DFT results

Crystal	Symmetry	System	Functional	Remark	Result	experiment
pyrite FeS2	Pa-3	-	RPBE	-	computed largest gap near E<sub>F</sub> 0.669 eV; computed energy separation between the highest filled and lowest empty states 0.669 eV	-
AsK<sub>2</sub>SbSn<sub>2</sub>	#156	-	DFT-PBE	-	bulk elastic modulus 22 GPa	-
molysite (Cl<sub>3</sub>Fe)	-	nanosheet, 3-layer slab	rev-vdW-DF2	not the ground state	ionisation energy 7.35 eV	-
MoS<sub>4</sub>W	#164	chromium substituting for tungsten (Cr<sub>W</sub>), substitution level 1/6	rVV10	doubtful	a-axis length 3.206 angstrom; c 24.84 angstrom; mean distance between the dopant and its 6 nearest neighbours 2.360 angstrom; relative change in volume per atom -0.781 %	-
MgS<sub>2</sub>(11-20) surface	#166	5.9 Å thick	hybrid DFT (HSE06)	-	computed minimum direct energy gap 2.456 eV	-
MoO3-II	P21/m	F substituting for O (site 2 of 3), 1 in 24	rVV10	doubtful: the moment doesn't fit the electron count, so bands are partly filled on this k-mesh	computed energy separation between the highest filled and lowest empty states 0.000 eV	-
β-Ag<sub>2</sub>Te(010) surface	-	4.4 Å thick	r2SCAN+D4	doubtful: it includes the strain energy of another functional's geometry	surface energy σ 0.45 J/m²	-
ZB AsIn	-	-	PBEsol0	-	computed largest gap near E<sub>F</sub> 0.887 eV; computed energy separation between the highest filled and lowest empty states 0.887 eV	band gap 0.42 eV (zinc blende)